Simulation summary

| crystal | symmetry | system | functional | remark | result | experiment |
|---|---|---|---|---|---|---|
| ClCr$_{2}$ISe$_{2}$ | Pmm2 | +3% biaxial strain parallel to (001) | GW (G₀W₀@r2SCAN) | - | computed energy gap 1.4 eV | - |
| CdCl$_{6}$CsIn | P312 | - | DFT-r2SCAN | - | G$_{VRH}$ 6.26 GPa; VRH Young's modulus 16.75 GPa; elastic stiffness c11 32.07 GPa; elastic stiffness c12 16.52 GPa; elastic stiffness c13 11.95 GPa | - |
| As$_{2}$O$_{2}$Pt | R-3m | - | rSCAN | doubtful: it includes the strain energy of another functional's geometry | E$_{form}$ -0.2 eV/atom | - |
| C5H8N4O4 | Cc | at 4 GPa | r2SCAN+D3(BJ) | doubtful: two programs disagree under rVV10 | m$_{e}$* 3.40 m₀ | - |
| In$_{2}$Pd$_{3}$Sn$_{3}$ | R-3m | - | DFT-HSE06 | - | mean atomic volume 21 Å^3/atom | - |
| Ge$_{6}$Pt$_{7}$Ti$_{4}$ | Im-3m | 2.5 GPa | DFT-PBEsol | - | magnetization M 0.2 μB/atom | - |
| BiNa$_{3}$Sb$_{2}$Sr$_{3}$ | P-62m | - | DFT-HSE06 | - | mean atomic volume 32 Å^3/atom | - |
| CuAlSTe | Pmm2 | - | DFT-HSE06 | - | mean atomic volume 23 Å^3/atom | - |
| C2H8CaN2O4Te2 | P21/c | at 8 GPa | DFT-HSE06 | - | computed energy gap 3.8 eV | - |
| Fe$_{7}$Pt | Cmmm | - | DFT-PBEsol | - | mean atomic volume 12 Å^3/atom | - |
| NbMo15 | Pm-3m | - | PET-OMAD-S (machine-learned potential) | - | E$_{form}$ 0.0 eV/atom | - |
| MnB4 | Immm | -1.2% biaxial strain in the (100) plane | DFT-PBEsol | - | mean atomic volume 7 Å^3/atom | unstrained MnB4 (C2/m): volume = 7.33 Å³/atom (diffraction) |